Computed values

MgHg4Zn3Se8 (P3m1, #156) / hybrid DFT (HSE06) / calculated smallest direct gap: 0.826 eV
Sr2Zr3O8 (C2/m, #12), at 8 GPa / RS-DDH / calculated smallest direct gap: 6.738 eV
LiTaO2 (P6_3/mmc, #194) / vdW-DF-C09 / calculated smallest direct gap: 1.955 eV
Mg4ZnSe5 (R3m, #160) / sX-LDA / calculated smallest direct gap: 2.768 eV
Hg2Mg2SeTe3 (P3m1, #156) / hybrid DFT (HSE06) / calculated smallest direct gap: 0.534 eV
Pb3MgS4 (P4/mmm, #123), +1% biaxial strain in the (001) plane / hybrid DFT (HSE06) / calculated smallest direct gap: 0.863 eV / hole conductivity effective mass (directional harmonic mean): 0.149 m_e / E(ε) − E(0): 2.076 meV per atom / average in-plane stress (σxx + σyy)/2 (tensile > 0): 1.355 GPa
C6Cl2N4S2 (P2_1/c, #14), at 6 GPa / DFT (LDA) / calculated smallest direct gap: 1.082 eV
Cd5SSeTe3 (Cm, #8), +4.5% biaxial strain in the (001) plane / BEEF-vdW / calculated smallest direct gap: 0.442 eV
CsRbNa2Cd2O4 (C2), +2.4% biaxial strain in the (001) plane, other dimensions held / DFT (PBEsol) / calculated smallest direct gap: 1.214 eV
ZnSnSSe (P63mc), +1% biaxial strain in the (0001) plane, other dimensions held / hybrid DFT (HSE06) / calculated smallest direct gap: 1.472 eV
R-phase bismuth iron oxide, +1.8% shear strain between [0001] and [11-20] / DFT (PBEsol) / calculated smallest direct gap: 0.859 eV
BeSe (P63/mmc), at 8 GPa / hybrid DFT (HSE06) / calculated smallest direct gap: 3.425 eV / hole conductivity effective mass (directional harmonic mean): 0.377 m_e [expt.: BeSe (zincblende, F-43m) at ambient pressure: smallest direct gap = 5.5 eV (direct gap at zone centre)]
C4H5BrClN3 (P-1, #2), +4.5% biaxial strain in the (001) plane, other dimensions held / HISS / calculated smallest direct gap: 4.161 eV / hole conductivity effective mass (directional harmonic mean): 2.877 m_e
C9H7N5 (P-1, #2), at 4.5 GPa / HSE06+D3 / calculated smallest direct gap: 4.453 eV
Zr4Rh4SbAs3 (P-43m, #215) / OFR2 / calculated smallest direct gap: 1.422 eV
Mg3Zn3S5Se (P1, #1), +2.4% uniaxial strain along [100] / B3PW91 / calculated smallest direct gap: 3.925 eV
hafnium(IV) oxide (P4_2/nmc, #137) / rev-vdW-DF2 / calculated smallest direct gap: 4.819 eV [expt.: HfO2 (monoclinic, P21/c): smallest direct gap = 5.61 eV (powder, 300 K, diffuse reflectance)]
C14H24Ge2 (C2/m) / GW (G0W0 from r2SCAN) / calculated smallest direct gap: 7.568 eV
CaIn2GeO6 (R-3, #148) / hybrid DFT (HSE06) / calculated smallest direct gap: 4.047 eV
Rb2InBiBr6 (Fm-3m) / DFT (PBEsol) / calculated smallest direct gap: 0.230 eV
Cu2HgZrS2Te2 (C2, #5), -0.75% uniaxial strain along [001] / hybrid DFT (HSE06) / calculated smallest direct gap: 1.147 eV / E(ε) − E(0): 0.163 meV per atom / applied uniaxial stress (σ > 0 for tension): -0.213 GPa
3R-WS2 (R3m), +3% shear strain between [1-100] and [11-20] / r2SCAN+D3(BJ) / calculated smallest direct gap: 1.964 eV [expt.: unstrained WS2 (3R, R3m): smallest direct gap = 2.06 eV (77 K, A exciton transition energy, exciton binding not added)]
Sn4S6SeTe (R3m), +3.6% shear strain between [11-20] and [0001] / PBE0 / calculated smallest direct gap: 1.647 eV
Cs2Na2HfSe4 (C222, #21), on the lattice of Cs2Na2HfTe4 / PBE0 / calculated smallest direct gap: 4.008 eV